Calculated properties

* Tl2Mn3O8 in C2/m: HSE maximum absolute site-projected moment within Mn spheres 3.30 μ_B
* Rb2K(CO3)2 in C2/m: HSE maximum absolute site-projected moment within O spheres 0.12 μ_B
* CuAl2O4 spinel: HSE maximum absolute site-projected moment within Cu spheres 0.78 μ_B
* CsFeBP3O11 in Pnma: HSE maximum absolute site-projected moment within Fe spheres 4.12 μ_B
* TlFeBr2F in P4/mmm: HSE maximum absolute site-projected moment within Fe spheres 3.37 μ_B
* KMnInF6 in P-31c: HSE maximum absolute site-projected moment within Mn spheres 4.29 μ_B
* cubic Co3O4: HSE maximum absolute site-projected moment within Co spheres 2.48 μ_B [observed: ordered moment 3.26 μB (spinel, powder, for Co, 4.2 K, neutron diffraction)]
* BaFeBP2O9 in P-1: HSE maximum absolute site-projected moment within Fe spheres 3.89 μ_B, maximum absolute site-projected moment within O spheres 0.19 μ_B
* Ag3MnO4 in C2/m: HSE maximum absolute site-projected moment within Mn spheres 2.72 μ_B, maximum absolute site-projected moment within O spheres 0.27 μ_B, maximum absolute site-projected moment within Ag spheres 0.21 μ_B
* perovskite LuCrO3: HSE maximum absolute site-projected moment within Cr spheres 2.42 μ_B [observed: ordered moment 2.76 μB (orthorhombic perovskite (GdFeO3 type), for Cr, 1.5 K, neutron powder diffraction)]
* SrAg2ZnF8 in P-1: HSE maximum absolute site-projected moment within Ag spheres 0.62 μ_B
* Mn2InO5 in Pbam: HSE maximum absolute site-projected moment within Mn spheres 3.27 μ_B
* CrP2O7 in P21: HSE maximum absolute site-projected moment within Cr spheres 1.71 μ_B
* KTlWF6 in P-31c: HSE maximum absolute site-projected moment within W spheres 0.95 μ_B
* LiNiO2 in C2/m: HSE maximum absolute site-projected moment within Ni spheres 0.89 μ_B, maximum absolute site-projected moment within O spheres 0.12 μ_B
* Cr3O8 in C2/m: HSE maximum absolute site-projected moment within Cr spheres 1.65 μ_B
* K2HgAuCl6 in C2/m: HSE maximum absolute site-projected moment within Au spheres 0.44 μ_B
* elpasolite Cs2LiUCl6: HSE maximum absolute site-projected moment within U spheres 2.71 μ_B
* NaPr2IrO6 in P21/c: HSE (remark: 4f moments left out) maximum absolute site-projected moment within Ir spheres 0.91 μ_B, maximum absolute site-projected moment within O spheres 0.17 μ_B
* CuCdPdO4 in Imma: HSE maximum absolute site-projected moment within Cu spheres 0.74 μ_B, maximum absolute site-projected moment within O spheres 0.12 μ_B
* Ba2YTiO6 in Fm-3m: HSE maximum absolute site-projected moment within O spheres 0.18 μ_B
* MgTi2O4 in P1: HSE maximum absolute site-projected moment within Ti spheres 0.72 μ_B
* SrFe2Cl8 in C2/c: HSE maximum absolute site-projected moment within Fe spheres 3.90 μ_B, maximum absolute site-projected moment within Cl spheres 0.19 μ_B
* Mg6CrN5 in P63/mcm: HSE maximum absolute site-projected moment within Cr spheres 0.76 μ_B
* CoNb2O6 in C2/m: HSE maximum absolute site-projected moment within Co spheres 2.60 μ_B
* Li2ZnMnCl6 in R3: HSE maximum absolute site-projected moment within Mn spheres 4.48 μ_B
* Mn3TeO8 in Cmc21: HSE maximum absolute site-projected moment within Mn spheres 3.31 μ_B
* Rb2PaMoO6 in I4/mmm: HSE maximum absolute site-projected moment within Mo spheres 0.49 μ_B
* Cs3Re4O4(PO4)3 in P-43m: HSE maximum absolute site-projected moment within Re spheres 0.27 μ_B
* BaCo2Sn4O11 in C2/c: HSE maximum absolute site-projected moment within Co spheres 2.62 μ_B
* Na2LiMn(CO3)(PO4) in P21/m: HSE maximum absolute site-projected moment within Mn spheres 4.20 μ_B
* NaHgOsO4 in Cmcm: HSE maximum absolute site-projected moment within Os spheres 0.32 μ_B, maximum absolute site-projected moment within O spheres 0.13 μ_B